Calculated properties

OsTcO6 (P4/mmm), +1.5% uniaxial strain along [001], other dimensions held | PET-OMAD-S (machine-learned potential) | energy relative to the unstrained structure: 4.916 meV per atom | tension-positive uniaxial stress: 7.950 GPa
monoclinic Fe3CoB4 (Pm), +2% uniaxial deformation along [001], cell otherwise fixed | PBEsol | total magnetic moment per atom: 0.42 μB/atom
monoclinic TaVO5 (P21/m), +2.25% shear deformation between [100] and [010] | PBEsol | average nearest-neighbour interatomic distance: 1.797 Å | minimum first-shell coordination distance d_min of Ta: 1.886 Å | maximum first-shell bond length around tantalum: 2.224 Å
monoclinic ScAlN2 (C2/m) | PBEsol | lattice parameter a: 10.03 Å | b: 3.024 Å | unit cell dimension c: 5.265 Å | volumetric mass density: 4.212 g/cc | average nearest-neighbour interatomic distance: 2.094 Å | conventional unit-cell parameter β: 99.47 degrees
trigonal HgCuSTe (P3m1) | MACE-MPA-0 (machine-learned potential) | volume per atom: 26.6 Å^3/atom
cubic Cd4Te3Se (P-43m) | mBJ | harmonic mean of the directional hole effective masses: 0.317 mₑ
TiCoNi2Al2 (P3m1) | WC | N(E) within ~0.2 eV of E_F: 0.778 states/eV per atom
rhombohedral Ga2Al3P4As (R3m) | PET-MAD-S 1.6 (machine-learned potential) | formation energy per atom: -0.62 eV/atom
monoclinic GaAlAs2 (Cm), [100] axis strained uniaxially by -1.6% | PW91 | effective mass of electrons: 0.08 mₑ
In2GaSb3 (I-4m2) | PBE | volume per atom: 34.3 Å^3/atom
orthorhombic CuSbS2 (Pnma) | PET-MAD-S 1.6 (machine-learned potential) | volume per atom: 20.9 Å^3/atom [observed: volume = 20.69 Å³/atom (diffraction)]
HfFeGe (P-62m) | LDA | calculated VBM–CBM gap: 0.00 eV